orthorhombic InS (indium(II) sulfide) (#58) by GGA-PBEsol -> volume 23.1 Å³/atom; vs measured: volume = 23.29 Å³/atom (diffraction)
tetragonal intermetallic NbPd₂Al (#123) by r2SCAN meta-GGA -> volume 15.1 Å³/atom
orthorhombic SnGeO₄ (#31) by PET-OMat-S (machine-learned potential) -> volume 11.2 Å³/atom
monoclinic sodium rubidium bismuth sulfide NaRbBi₂S₄ (#5) by AM05 -> volume 28.9 Å³/atom
infinite-layer SrCuO2 (P4/mmm) by GGA-PBEsol -> volume 13.0 Å³/atom
rhombohedral francium osmium fluoride FrOsF₆ (#148) by HISS -> volume 20.3 Å³/atom
tetragonal lead(II) titanate, +2% uniaxial deformation along [100] by GGA-PBEsol -> volume 12.6 Å³/atom; vs measured: unstrained PbTiO3 (P4mm): volume = 12.63 Å³/atom (diffraction)
AgPbSeF (P4/nmm), -0.5% biaxial strain in the (001) plane by CHGNet 0.3.0 (machine-learned potential) -> volume 20.9 Å³/atom